According to DFT (LDA), wurtzite gallium mononitride (+2% (112̄0) biaxial strain) has a theoretical direct band gap of 1.615 eV. In experiments on unstrained GaN (hexagonal, P63mc), the band gap is 3.4 eV.
At the hybrid DFT (HSE06) level, TiOsIn₂ (space group F4̄3m, cubic) shows a theoretical direct band gap of 0.155 eV.
At the mTASK level, Pb₂SnI₆ (space group C2/m, monoclinic) shows a theoretical direct band gap of 3.392 eV.
At the evGW0@PBEsol level, NbIrSi (space group F-43m) shows a theoretical direct band gap of 1.613 eV.
At the DFT (LDA) level, MgLa₂GeO₆ (space group R3̄, rhombohedral) (at 10 GPa) shows a theoretical direct band gap of 4.508 eV.
According to GW (G0W0 from HSE06), Mg₄HfGe₃O₁₂ (space group P1̄, triclinic) has a theoretical direct band gap of 6.159 eV.
At the PBE0 level, shcherbinaite (divanadium pentoxide) shows a theoretical direct band gap of 4.490 eV. Experiment gives it a smallest direct gap of 2.3 eV (powder, diffuse reflectance).
According to HSE06+D3(BJ), Zr₃S₅Se (space group R3, rhombohedral) has a theoretical direct band gap of 1.961 eV.
According to HISS+SOC, NaLi₂BiBr₆ (space group R3̄, rhombohedral) ((0001) in-plane biaxial strain of +2.25%, no out-of-plane cell relaxation) has a theoretical direct band gap of 3.588 eV.
According to HSE06+D3, SrO₄I₂ (space group Ccce, orthorhombic) has a theoretical direct band gap of 2.179 eV.
According to HLE17, CsRbCaF₄ (space group I4mm, tetragonal) has a theoretical direct band gap of 8.192 eV.
At the B1WC level, β-NbNO shows a theoretical direct band gap of 2.895 eV. Measurements on NbNO (P21/c) find an optical gap of 2.1 eV (at an unstated temperature, on a film).